| compound | space group | method | result | experiment |
|---|---|---|---|---|
| La₃CuO₂S₃ | Pnma, orthorhombic | r2SCAN shifted to the HSE06 gap | zero-frequency electronic refractive index 2.54; optical dielectric constant 6.45; n at 589 nm 2.78; Δn (long-wavelength limit) 0.019; Δn at 589 nm 0.038; direct absorption edge (α = 1 μm⁻¹) 2.20 eV | - |
| SrGaF5 | I4/m | r2SCAN shifted to the HSE06 gap | zero-frequency electronic refractive index 1.45; optical dielectric constant 2.11; n at 589 nm 1.46; Δn (long-wavelength limit) 0.002; Δn at 589 nm 0.002; Abbe number (ν_d) 110 | - |
| LaInSn₂Br₈ | P2/m, monoclinic | r2SCAN+rVV10 shifted to the HSE06 gap | zero-frequency electronic refractive index 2.17; optical dielectric constant 4.69; n at 589 nm 2.31; Δn (long-wavelength limit) 0.026; Δn at 589 nm 0.023; direct absorption edge (α = 1 μm⁻¹) 2.84 eV | - |
| CaMg₂BiP | P3m1, trigonal | r2SCAN shifted to the HSE06 gap + spin-orbit coupling | zero-frequency electronic refractive index 3.06; optical dielectric constant 9.39; n at 589 nm 3.74; Δn (long-wavelength limit) 0.109; Δn at 589 nm 0.149; direct absorption edge (α = 1 μm⁻¹) 1.49 eV | - |
| Y3RuO7 | C2221 | r2SCAN shifted to the HSE06 gap | zero-frequency electronic refractive index 2.25; optical dielectric constant 5.06; n at 589 nm 2.41; Δn (long-wavelength limit) 0.058; Δn at 589 nm 0.061; direct absorption edge (α = 1 μm⁻¹) 2.59 eV | - |
| Tl₂Ca(SeO₃)₂ | C2/m, monoclinic | r2SCAN+rVV10 shifted to the HSE06 gap | zero-frequency electronic refractive index 2.05; optical dielectric constant 4.20; n at 589 nm 2.12; Δn (long-wavelength limit) 0.121; Δn at 589 nm 0.124; Abbe number (ν_d) 20 | - |
| SnS | P4/m | r2SCAN+rVV10 shifted to the HSE06 gap | zero-frequency electronic refractive index 2.91; optical dielectric constant 8.46; n at 589 nm 3.49; Δn (long-wavelength limit) 0.173; Δn at 589 nm 0.461; direct absorption edge (α = 1 μm⁻¹) 1.85 eV | SnS (Pnma): electronic permittivity 19 (single crystal, along b, 300 K, oscillator fit to polarised far-infrared reflectivity); SnS (orthorhombic): refractive index 3.6 (single crystal, infrared, extrapolated to zero wavelength, excluding lattice and free-carrier parts, infrared reflection) |
| CsLiCdP2O7 | Pmc21 | r2SCAN shifted to the HSE06 gap | zero-frequency electronic refractive index 1.60; optical dielectric constant 2.57; n at 589 nm 1.62; Δn (long-wavelength limit) 0.008; Δn at 589 nm 0.008; Abbe number (ν_d) 69 | - |
| SrLaAuTe₂S | Cmcm, orthorhombic | r2SCAN+rVV10 shifted to the HSE06 gap | zero-frequency electronic refractive index 2.93; optical dielectric constant 8.56; n at 589 nm 3.45; Δn (long-wavelength limit) 0.143; Δn at 589 nm 0.336; direct absorption edge (α = 1 μm⁻¹) 1.76 eV | - |
| LiAg2VO4 | I-4 | r2SCAN shifted to the HSE06 gap | zero-frequency electronic refractive index 2.11; optical dielectric constant 4.47; n at 589 nm 2.20; Δn (long-wavelength limit) 0.058; Δn at 589 nm 0.071; Abbe number (ν_d) 18 | - |
| (N₂H₆)(BF₄)₂ | P-1, triclinic | r2SCAN+rVV10 shifted to the HSE06 gap | zero-frequency electronic refractive index 1.39; optical dielectric constant 1.94; n at 589 nm 1.40; Δn (long-wavelength limit) 0.018; Δn at 589 nm 0.018; Abbe number (ν_d) 140 | - |
| Ag2PbP2O7 | P-1 | r2SCAN shifted to the HSE06 gap | zero-frequency electronic refractive index 1.84; optical dielectric constant 3.38; n at 589 nm 1.87; Δn (long-wavelength limit) 0.019; Δn at 589 nm 0.020; Abbe number (ν_d) 40 | - |
| H3SI | R3m | r2SCAN+rVV10 shifted to the HSE06 gap | zero-frequency electronic refractive index 2.09; optical dielectric constant 4.37; n at 589 nm 2.17; Δn (long-wavelength limit) 0.230; Δn at 589 nm 0.268; Abbe number (ν_d) 18 | - |
| Ba₂PaPuO₆ | P2₁/c, monoclinic | r2SCAN shifted to the HSE06 gap | zero-frequency electronic refractive index 2.02; optical dielectric constant 4.08; n at 589 nm 2.08; Δn (long-wavelength limit) 0.029; Δn at 589 nm 0.037; Abbe number (ν_d) 17 | - |
| Zn(N₃)₂ | P2₁/c, monoclinic | r2SCAN+rVV10 shifted to the HSE06 gap | zero-frequency electronic refractive index 1.90; optical dielectric constant 3.60; n at 589 nm 1.95; Δn (long-wavelength limit) 0.589; Δn at 589 nm 0.646; Abbe number (ν_d) 25 | - |
| CsTl₂LaCl₆ | R3, rhombohedral | r2SCAN+rVV10 shifted to the HSE06 gap | zero-frequency electronic refractive index 1.77; optical dielectric constant 3.14; n at 589 nm 1.81; Δn (long-wavelength limit) 0.021; Δn at 589 nm 0.023; Abbe number (ν_d) 30 | - |
| C₁₀H₁₂N₂ | Cc, monoclinic | r2SCAN+rVV10 shifted to the HSE06 gap | zero-frequency electronic refractive index 1.77; optical dielectric constant 3.14; n at 589 nm 1.82; Δn (long-wavelength limit) 0.171; Δn at 589 nm 0.195; Abbe number (ν_d) 21 | - |
| K₂LiCuCl₆ | P2₁/c, monoclinic | r2SCAN+rVV10 shifted to the HSE06 gap | zero-frequency electronic refractive index 2.25; optical dielectric constant 5.08; n at 589 nm 3.54; Δn (long-wavelength limit) 0.427; Δn at 589 nm 2.542; direct absorption edge (α = 1 μm⁻¹) 1.57 eV | - |
| LaMg₃Bi₃ | P6₃/m, hexagonal | r2SCAN shifted to the HSE06 gap + spin-orbit coupling | zero-frequency electronic refractive index 3.64; optical dielectric constant 13.2; n at 589 nm 3.24; Δn (long-wavelength limit) 0.361; Δn at 589 nm 0.246; direct absorption edge (α = 1 μm⁻¹) 0.69 eV | - |
| RbPd(SO₄)₂ | P-1, triclinic | r2SCAN shifted to the HSE06 gap | zero-frequency electronic refractive index 2.43; optical dielectric constant 5.89; n at 589 nm 1.58; Δn (long-wavelength limit) 1.255; Δn at 589 nm 2.149; direct absorption edge (α = 1 μm⁻¹) 1.22 eV | - |
| AcBiV2O8 | I-4m2 | r2SCAN shifted to the HSE06 gap + spin-orbit coupling | zero-frequency electronic refractive index 2.13; optical dielectric constant 4.55; n at 589 nm 2.20; Δn (long-wavelength limit) 0.208; Δn at 589 nm 0.233; Abbe number (ν_d) 21 | - |
| C₁₄H₁₇FN₂O₂S | P2₁, monoclinic | r2SCAN+rVV10 shifted to the HSE06 gap | zero-frequency electronic refractive index 1.73; optical dielectric constant 2.98; n at 589 nm 1.76; Δn (long-wavelength limit) 0.151; Δn at 589 nm 0.173; Abbe number (ν_d) 26 | - |
| Ba₅Ru₂O₁₀ | P6₃/mmc, hexagonal | r2SCAN shifted to the HSE06 gap | zero-frequency electronic refractive index 2.24; optical dielectric constant 5.00; n at 589 nm 2.41; Δn (long-wavelength limit) 0.138; Δn at 589 nm 0.224; direct absorption edge (α = 1 μm⁻¹) 2.49 eV | - |
| Ni(HSeO₃)₂·4H₂O | C2/c, monoclinic | r2SCAN+U+rVV10 shifted to the HSE06 gap | zero-frequency electronic refractive index 1.64; optical dielectric constant 2.68; n at 589 nm 1.66; Δn (long-wavelength limit) 0.082; Δn at 589 nm 0.089; Abbe number (ν_d) 46 | - |
| NaLi₂LaAs₂ | P-3m1, trigonal | r2SCAN shifted to the HSE06 gap | zero-frequency electronic refractive index 3.08; optical dielectric constant 9.51; n at 589 nm 3.94; Δn (long-wavelength limit) 0.006; Δn at 589 nm 0.243; direct absorption edge (α = 1 μm⁻¹) 1.64 eV | - |
| BiAuSeS | R3m, rhombohedral | r2SCAN+rVV10 shifted to the HSE06 gap | zero-frequency electronic refractive index 3.04; optical dielectric constant 9.25; n at 589 nm 3.63; Δn (long-wavelength limit) 0.217; Δn at 589 nm 0.006; direct absorption edge (α = 1 μm⁻¹) 2.16 eV | - |
| CaVAsO₆ | P-31c, trigonal | r2SCAN shifted to the HSE06 gap | zero-frequency electronic refractive index 2.16; optical dielectric constant 4.66; n at 589 nm 2.27; Δn (long-wavelength limit) 0.182; Δn at 589 nm 0.213; Abbe number (ν_d) 13 | - |
| RbTbTe4 | P4/nbm | r2SCAN+rVV10 shifted to the HSE06 gap | zero-frequency electronic refractive index 3.00; optical dielectric constant 9.03; n at 589 nm 4.08; Δn (long-wavelength limit) 0.879; Δn at 589 nm 2.050; direct absorption edge (α = 1 μm⁻¹) 1.91 eV | - |
| MgInAlF₆ | P312, trigonal | r2SCAN shifted to the HSE06 gap | zero-frequency electronic refractive index 1.54; optical dielectric constant 2.38; n at 589 nm 1.57; Δn (long-wavelength limit) 0.025; Δn at 589 nm 0.036; Abbe number (ν_d) 26 | - |
| CsHoS₂ | P6₃/mmc, hexagonal | r2SCAN+rVV10 shifted to the HSE06 gap | zero-frequency electronic refractive index 2.18; optical dielectric constant 4.74; n at 589 nm 2.27; Δn (long-wavelength limit) 0.048; Δn at 589 nm 0.059; Abbe number (ν_d) 16 | - |
| PaTiO4Cl | C2/m | r2SCAN shifted to the HSE06 gap | zero-frequency electronic refractive index 2.08; optical dielectric constant 4.31; n at 589 nm 2.15; Δn (long-wavelength limit) 0.133; Δn at 589 nm 0.153; Abbe number (ν_d) 21 | - |
| Li₇N₂Cl | R-3m, rhombohedral | r2SCAN shifted to the HSE06 gap | zero-frequency electronic refractive index 2.01; optical dielectric constant 4.02; n at 589 nm 2.15; Δn (long-wavelength limit) 0.050; Δn at 589 nm 0.018; direct absorption edge (α = 1 μm⁻¹) 2.71 eV | - |